DFT results

Experiment gives CeIr2B2C (I4/mmm) a volume of 12.79 Å³/atom (diffraction). Within r²SCAN, CeIr2B2C in I4/mmm is found to have a mean atomic volume of 13 A^3/atom. Experimentally, MoN (P63mc) has a volume of 10.01 Å³/atom (diffraction). δ-MoN in P63mc was studied in r²SCAN, where its mean atomic volume equals 10 A^3/atom. Sn₂HgDy₂ in P4/mbm was studied in r²SCAN, where its mean atomic volume equals 26 A^3/atom. Ta₃Na₂O₆ in P6₃22 was studied in r²SCAN+rVV10, where its mean atomic volume equals 12 A^3/atom. K₂ZnN₁₂ in I-42m was studied in r²SCAN, where its mean atomic volume equals 17 A^3/atom. Within r²SCAN+D4, Nb2NSe2 in P-3m1 is found to have a mean atomic volume of 17 A^3/atom. In the lab, HgCuSCl (Pbam) shows a volume of 22.36 Å³/atom (diffraction). HgCuSCl in P2/m was studied in r²SCAN+D4, where its mean atomic volume equals 22 A^3/atom. As measured, LiGaO2 (Pna21) has a volume of 10.75 Å³/atom (diffraction). alpha-LiGaO2 in R-3m was studied in r²SCAN, where its mean atomic volume equals 9 A^3/atom. Within r²SCAN, ZnCuAsSe₄ in I-4 is found to have a mean atomic volume of 23 A^3/atom. AsTeIO7 in Pc was studied in r²SCAN+D4, where its mean atomic volume equals 14 A^3/atom. In experiments on ZrN (Fm-3m), the volume is 11.99 Å³/atom (diffraction). Within r²SCAN, ZrN in Pm-3m is found to have a mean atomic volume of 11 A^3/atom. Zn₃Sr in P6₃/mmc was studied in PBE, where its mean atomic volume equals 23 A^3/atom. Pd2InSb in P-6m2 was studied in r²SCAN, where its mean atomic volume equals 20 A^3/atom. FeTh₂Si₃ in P6/mmm was studied in r²SCAN+rVV10, where its mean atomic volume equals 20 A^3/atom. Within r²SCAN, CaLi₂SiTe₄ in I-42m is found to have a mean atomic volume of 29 A^3/atom. BaPb2 in P-3m1 was studied in r²SCAN+rVV10, where its mean atomic volume equals 37 A^3/atom. Mg₅Li₂Ge₂Te₈ in P-3m1 was studied in r²SCAN+rVV10, where its mean atomic volume equals 26 A^3/atom. Zn₄SbPBr₂ in I-4 was studied in r²SCAN, where its mean atomic volume equals 26 A^3/atom. Experimentally, CoW2B2 (Immm) has a volume of 10.26 Å³/atom (diffraction). Within r²SCAN, CoW₂B₂ in Immm is found to have a mean atomic volume of 10 A^3/atom. Ga₂Ni₆B in Fm-3m was studied in r²SCAN, where its mean atomic volume equals 11 A^3/atom. Within r²SCAN+rVV10, NbPbTe₂ in P-6m2 is found to have a mean atomic volume of 29 A^3/atom. Within r²SCAN, HfLi₂N₂ in P-3m1 is found to have a mean atomic volume of 10 A^3/atom. CrCuF₆ in R-3 was studied in r²SCAN+U, where its mean atomic volume equals 11 A^3/atom. As measured, RbCaF3 (Pm-3m) has a volume of 17.56 Å³/atom (diffraction). orthorhombic rubidium calcium trifluoride was studied in vdW-DF3-opt2, where its mean atomic volume equals 17 A^3/atom.